Simulation summary

compound & space group & system & theory & magnetization M [Bohr magnetons per atom] & experiment \\
\hline
Li2VTe2 & P-4m2 & - & rSCAN & 0.60 & - \\
CoCuAl & Imma & under 8 GPa & DFT (PBEsol) & 0.29 & - \\
Heusler Co2MnGa & Fm-3m & - & DFT (PBEsol) & 1.02 & saturation moment per atom = 1.02 μB \\
Lu2VCrO6 & P4/mmm & - & DFT (PBE) & 0.44 & - \\
Mn2Fe2PdNi3 & Pmmm & +0.75% uniaxial strain along [010] & DFT (PBE) & 1.85 & - \\
Heusler MnCo2Sb & Fm-3m & - & DFT (PBEsol) & 1.48 & - \\
YFeNb2O8 & P2/c & - & PBE+U & 0.00 & - \\
RuFe2Ni & P4/mmm & - & DFT (PBE) & 1.68 & - \\
MnCoNi6 & Pmm2 & - & DFT (PBEsol) & 1.05 & - \\
HfTaCrN3 & Imm2 & same cell size and shape as HfTaNbN3 & DFT (PBEsol) & 0.28 & - \\
CuVSSe & Pmm2 & - & PBE+U & 0.50 & - \\
CaAgCoAs2 & I-4m2 & -1.5% biaxial strain in the (001) plane & DFT (r2SCAN) & 0.00 & - \\
MgCr2O4 & I4_1/amd & (001)-plane biaxial strain: +2% & mBJ & 0.00 & - \\
VO & Pm-3m & on the lattice of NbO & r2SCAN+rVV10 & 0.16 & - \\
PbNi2O3 & Cmmm & at 4 GPa & DFT (PBEsol) & 0.09 & - \\
FeCoNi & P3m1 & +2.4% shear strain between [0001] and [1-100] & RPBE & 1.63 & unstrained Fe0.333Co0.333Ni0.333 (alloy, Fm-3m): saturation moment per atom = 1.702 μB (5 K, SQUID magnetometry) \\
tetragonal MoO2 & - & - & DFT (PBE) & 0.65 & - \\
HfZr6VN8 & P2/m & - & DFT (r2SCAN) & 0.12 & - \\
Cd3MnTe4 & Pmm2 & ε_biax = +4.5% in the (001) plane, all other strains zero & DFT (PBEsol) & 0.00 & - \\
DyFeCo4 & P-6m2 & - & DFT (PBEsol) & 2.12 & - \\
MnFePtNi & P4mm & - & r2SCAN+rVV10 & 1.96 & - \\
CoAl2O4 & Fd-3m & - & hybrid DFT (HSE06) & 0.00 & - \\
Fe3CoNi8 & P2/m & (010)-plane biaxial strain: -1.5% & DFT (r2SCAN) & 1.35 & - \\
AuNiO2 & P6_3/mmc & - & DFT (PBEsol) & 0.20 & - \\